Computed values

Crystal & Symmetry & experimental value & Theory & Volume [Å³/atom] \\
\hline
LaCuOTe (lanthanum copper oxytelluride) & P4/nmm, no. 129 & - & vdW-DF3-opt2 & 20.1 \\
hcp Tb & P63/mmc & volume 31.97 Å³/atom (diffraction) & revPBE+D3 & 30.9 \\
monoclinic copper(II) oxide & - & volume 10.13 Å³/atom (diffraction) & HSE06+D3 & 10.0 \\
spinel iron(II) chromite & - & volume 10.50 Å³/atom (diffraction) & revPBE & 10.8 \\
NaCrSi₂O₆ pyroxene & - & volume 10.46 Å³/atom (diffraction) & PBEsol & 10.5 \\
karrooite (MgTi2O5) & Cmcm & volume 11.37 Å³/atom (diffraction) & r2SCAN & 11.4 \\
trirutile zinc antimonate & - & volume 11.19 Å³/atom (diffraction) & HSE06 & 11.3 \\
L21 Ni₂VGa & - & volume 12.23 Å³/atom (diffraction) & HSE06+D3 & 11.8 \\